We ran DFT-PBEsol on TiSi2C3 [P3m1] (at 10 GPa) and found that its a-axis lattice constant is 2.760 Å, its unit-cell edge length c is 9.236 Å, its mass density is 3.818 g/cm³, its ⟨d_NN⟩ is 1.818 Å, its min. C–1NN distance is 1.534 Å and its longest C bond length in the first coordination shell is 1.662 Å.
We ran CHGNet 0.3.0 (machine-learned potential) on ScGa2AlO6 [R3] (-3% biaxial strain in the (0001) plane, other dimensions held) and found that its strain energy per atom is 30.11 meV atom⁻¹ and its direction-averaged in-plane stress σ_ip (positive for tension) is -17.03 GPa.
When CdGeO3 [R-3c] (+2% biaxial strain in the (0001) plane, other dimensions held) is calculated with DFT-PBEsol, the hole effective mass m_h* harmonically averaged over directions is 2.037 mₑ, the strain energy per atom is 12.07 meV atom⁻¹ and the direction-averaged in-plane stress σ_ip (positive for tension) is 9.325 GPa.
When Zr3TiO6Te2 [Pm] is calculated with DFT-r2SCAN, the min. Te–1NN distance is 2.717 Å and the longest Te bond length in the first coordination shell is 2.899 Å.
When an atomically thin sheet of titanium vanadium oxide TiVO4 (biaxially strained in plane by +1.6%) is calculated with LDA+U, the magnetic moment per atom is 0.2 μB per atom.
When the magnesium mercury telluride Mg4HgTe5 [Imm2] is calculated with DFT (LDA) (remark: doubtful: the cell isn't fully relaxed), the heat of formation is -0.7 eV atom⁻¹.
We ran DFT-PBE on MnP-type FeAs [Pnma] (+1.2% biaxial strain parallel to (010)) and found that its volume is 14 Å³ per atom. Experiment gives unstrained FeAs (Pnma) a volume of 13.81 Å³/atom (diffraction).
We ran DFT-r2SCAN on Sn3C2Ge [P6_3mc] (-0.75% biaxial strain parallel to (0001)) and found that its a-axis lattice constant is 3.756 Å, its unit-cell edge length c is 19.26 Å, its mass density is 6.392 g/cm³, its ⟨d_NN⟩ is 2.267 Å, its min. Sn–1NN distance is 2.199 Å and its longest Sn bond length in the first coordination shell is 2.268 Å.
When an atomically thin sheet of GeSe2 is calculated with rev-vdW-DF2 (remark: doubtful: it includes the strain energy of another functional's geometry), the heat of formation is 0.0 eV atom⁻¹.
We ran DFT-PBEsol on ScAlO3 [Imma] and found that its heat of formation is -3.3 eV atom⁻¹.
When the cobalt nickel silicide CoNi4Si10 [R-3m] (uniaxial strain ε = -0.75% along [0001]) is calculated with SevenNet-0 (machine-learned potential), the strain energy per atom is 0.222 meV atom⁻¹ and the uniaxial stress σ (positive in tension) is -0.694 GPa.
We ran revTPSS on the mercury indium telluride HgIn2Te4 [Ama2] (remark: doubtful: it includes the strain energy of another functional's geometry) and found that its heat of formation is -0.2 eV atom⁻¹.
When InBSb2 [Cm] is calculated with AM05, the volume is 22 Å³ per atom.
We ran DFT-PBEsol on B4 MgO (uniaxial strain ε = +1.6% along [0001]) and found that its softest optical mode frequency at q = 0 (negative if unstable) is 182.6 cm-1.
We ran DFT (LDA) on the Li-Co-Sc compound LiCoSc2 [Fm-3m] (in the unit cell of LiRhSc2) and found that its density of states within about 0.2 eV of the Fermi energy is 0.689 states/eV per atom, its average band velocity magnitude at E_F is 3.629 10⁵ m/s and its maximum site-projected spin moment is 0.000 μ_B.
We ran PW91 on Na2HgO2 [I4/mmm] and found that its CBM effective mass is 0.55 mₑ.
When Mg3Ga2N4 [C2/c] is calculated with DFT-PBE, the CBM effective mass is 0.17 mₑ.
When the lead zirconium nitride PbZrN2 [P3m1] (at 6 GPa) is calculated with LDA (VWN), the calculated minimum direct energy gap is 0.510 eV.
We ran DFT-PBEsol on the copper zinc oxide CuZn3O4 [P3m1] and found that its magnetic moment per atom is 0.0 μB per atom.
When thortveitite-type In2Ge2O7 [C2/m] (-0.8% uniaxial strain along [100]) is calculated with rev-vdW-DF2, the calculated minimum direct energy gap is 1.775 eV. When unstrained In2Ge2O7 (C2/m) is measured, the band gap is 4.43 eV.
When NaLiTa2O6 [R3] is calculated with mBJ, the calculated minimum direct energy gap is 4.615 eV.
We ran DFT-PBE on KBiZrTiO6 [Cm] and found that its mean distance between the potassium site and the 4 closest atoms is 2.827 Å.
When Co3RuSi4 [R3] is calculated with DFT-PBEsol, the volume is 11 Å³ per atom.
When the tantalum vanadium oxide TaVO5 [P2/m] is calculated with DFT-r2SCAN, the heat of formation is -2.7 eV atom⁻¹.